Calculated properties

With PBEsol+D3(BJ), we obtain for rutile germanium dioxide (under uniaxial strain of +1% in the [100] direction) a theoretical minimum vertical band gap of 1.565 eV. In experiments on unstrained GeO2 (rutile, P42/mnm), the band gap is 4.6 eV.
With LDA, we obtain for TiReFeNi (P4mm) a mass per unit volume of 11.77 g/cm^3, an average nearest-neighbor distance of 2.471 Å, a unit-cell parameter a of 3.003 Å, a lattice parameter c of 5.456 Å and a mean distance between the nickel site and the 14 closest atoms of 2.660 Å.
With HSE06@PBE, we obtain for an ultrathin sheet of tin selenide (biaxially strained in plane by -2%) a theoretical band gap E<sub>g</sub> of 1.03 eV.
With GGA-PBE, we obtain for Mn6CuZnN2 (P4/mmm) a mean density of states in a window of roughly ±0.2 eV centred on E<sub>F</sub> of 0.860 states/eV per atom, a spin polarisation near the Fermi level of -19.82 % and a largest local magnetic moment (spin contribution) of 1.926 μ_B.
With HSEsol, we obtain for scandium phosphate (I-4) (+1.6% equibiaxial strain in (001)) a theoretical band gap E<sub>g</sub> of 6.73 eV. As measured, unstrained ScPO4 (I41/amd) has a band gap of 7.2 eV.
With GGA-PBE, we obtain for HfSiC<sub>2</sub> (R3m) a unit-cell parameter a of 3.311 Å, a lattice parameter c of 16.80 Å, a mass per unit volume of 7.201 g/cm^3 and an average nearest-neighbor distance of 1.976 Å.
With PET-OMAD-S (machine-learned potential), we obtain for ordered Sc<sub>0.25</sub>Ga<sub>0.25</sub>Al<sub>0.5</sub>N (P3m1) a bulk elastic modulus of 175 GPa.
With MACE-MPA-0 (machine-learned potential), we obtain for LuInGa<sub>2</sub>O<sub>6</sub> (R3) a ΔH<sub>f</sub> of -2.32 eV per atom.
With GGA-PBE, we obtain for CoCu<sub>2</sub>In (P4/mmm) (remark: doubtful) a mean density of states in a window of roughly ±0.2 eV centred on E<sub>F</sub> of 0.483 states/eV per atom.
Calculations on Bi<sub>2</sub>RuFeO<sub>6</sub> (R3) (+2% equibiaxial strain in (0001)) with r²SCAN yield a mean density of states in a window of roughly ±0.2 eV centred on E<sub>F</sub> of 0.593 states/eV per atom, a spin polarisation near the Fermi level of 1.81 % and a largest local magnetic moment (spin contribution) of 3.928 μ_B.
With MACE-MPA-0 (machine-learned potential), we obtain for ordered Ga<sub>0.75</sub>Al<sub>0.25</sub>As (Amm2) (strained +6.75% in shear between [100] and [010]) a strain energy of 6.774 meV atom⁻¹ and a shear stress τ of 1.343 GPa.
With GGA-PBE, we obtain for ordered Cd<sub>0.5</sub>Zn<sub>0.5</sub>Se (P-4m2) a ΔH<sub>f</sub> of -0.65 eV per atom.
With EAM (force field), we obtain for Fe<sub>4</sub>PtNi<sub>2</sub> (R-3m) an isotropic shear modulus μ (Hill approximation) of 65.78 GPa, a modulus of elasticity (Hill average) of 176.6 GPa, an elastic tensor component C<sub>11</sub> of 319.9 GPa, an elastic tensor component C<sub>12</sub> of 139.2 GPa, an elastic tensor component C<sub>13</sub> of 104.2 GPa and an elastic tensor component C<sub>33</sub> of 341.6 GPa.
Calculations on Sr2TiN2Br2 (I4/mmm) (-0.8% uniaxial strain along [001]) with PET-OMAD-S (machine-learned potential) yield an average volume per atom of 19.5 Å3/atom.
With GGA-PBE, we obtain for TaNbCo<sub>3</sub>Ga (P-6m2) (under uniaxial strain of -1.6% in the [0001] direction) an average volume per atom of 13.2 Å3/atom.
Calculations on Nb2SSe3 (P3m1) with r²SCAN yield a mean density of states in a window of roughly ±0.2 eV centred on E<sub>F</sub> of 0.880 states/eV per atom.